[GGA-PBEsol] B1 sodium bromide: maximum phonon frequency at Γ (simulation cell) = 157.5 cm^-1, isotropic Poisson ratio (VRH) = 0.264, polycrystalline longitudinal elastic wave velocity vl = 3.458 km/s, aggregate shear-wave velocity VS = 1.958 km/s, Debye characteristic temperature from elastic data = 218.9 K [observed: Poisson's ratio = 0.26 (cubic, polycrystal, 293 K), longitudinal speed of sound = 3.355 km/s (rock salt, 295 K, Hill average of single-crystal elastic constants, ultrasonic pulse), transverse speed of sound = 1.912 km/s (rock salt, 300 K, Hill average of single-crystal elastic constants, ultrasonic pulse), Debye temperature = 225 K (measured at about half the Debye temperature)]
[PET-OMAD-S (machine-learned potential)] cubic ordered K0.75Na1.25S (P-43m): maximum phonon frequency at Γ (simulation cell) = 206.4 cm^-1
[LDA] cubic lithium iodide: maximum phonon frequency at Γ (simulation cell) = 185.8 cm^-1, isotropic Poisson ratio (VRH) = 0.230, polycrystalline longitudinal elastic wave velocity vl = 3.278 km/s, aggregate shear-wave velocity VS = 1.942 km/s, Debye characteristic temperature from elastic data = 220.6 K [observed: Poisson's ratio = 0.264 (single crystal, 300 K), longitudinal speed of sound = 2.844 km/s (NaCl structure, polycrystal, derived from elastic constants and density, VRH average), transverse speed of sound = 1.608 km/s (isotropic speed), Debye temperature = 177 K (NaCl structure, 298 K, from elastic constants, from room-temperature elastic constants)]
[GGA-PBEsol] MgTe (F-43m): maximum phonon frequency at Γ (simulation cell) = 280.7 cm^-1, isotropic Poisson ratio (VRH) = 0.356, polycrystalline longitudinal elastic wave velocity vl = 3.714 km/s, aggregate shear-wave velocity VS = 1.758 km/s, Debye characteristic temperature from elastic data = 182.9 K
[GGA-PBEsol] cubic Ba4Cl5F3 (P-43m): maximum phonon frequency at Γ (simulation cell) = 219.6 cm^-1
[GGA-PBEsol] delta′-LiAl3 (Pm-3m): maximum phonon frequency at Γ (simulation cell) = 375.8 cm^-1, isotropic Poisson ratio (VRH) = 0.253, polycrystalline longitudinal elastic wave velocity vl = 7.268 km/s, aggregate shear-wave velocity VS = 4.177 km/s, Debye characteristic temperature from elastic data = 548.5 K
[GGA-PBEsol] Zn4TeO3 (P-43m): maximum phonon frequency at Γ (simulation cell) = 389.4 cm^-1, ΔE_mix vs. F-43m ZnTe and F-43m ZnO = 252.0 meV/atom
[GGA-PBEsol] CuAg3O2 (R-3m): maximum phonon frequency at Γ (simulation cell) = 661.1 cm^-1, ΔE_mix vs. Pn-3m Cu2O and Pn-3m Ag2O = -18.62 meV/atom
[GGA-PBEsol] AlN (F-43m): maximum phonon frequency at Γ (simulation cell) = 703.8 cm^-1
[GGA-PBE] rock-salt sodium hydride: maximum phonon frequency at Γ (simulation cell) = 839.6 cm^-1, isotropic Poisson ratio (VRH) = 0.175, polycrystalline longitudinal elastic wave velocity vl = 5.901 km/s, aggregate shear-wave velocity VS = 3.702 km/s, Debye characteristic temperature from elastic data = 501.9 K
[GGA-PBEsol] zinc-blende GaP (F-43m): maximum phonon frequency at Γ (simulation cell) = 359.3 cm^-1, isotropic Poisson ratio (VRH) = 0.242, polycrystalline longitudinal elastic wave velocity vl = 6.128 km/s, aggregate shear-wave velocity VS = 3.573 km/s, Debye characteristic temperature from elastic data = 434.1 K [observed: Poisson's ratio = 0.31 (single crystal), longitudinal speed of sound = 6.32 km/s (298 K), transverse speed of sound = 3.75 km/s, Debye temperature = 460 K (cubic)]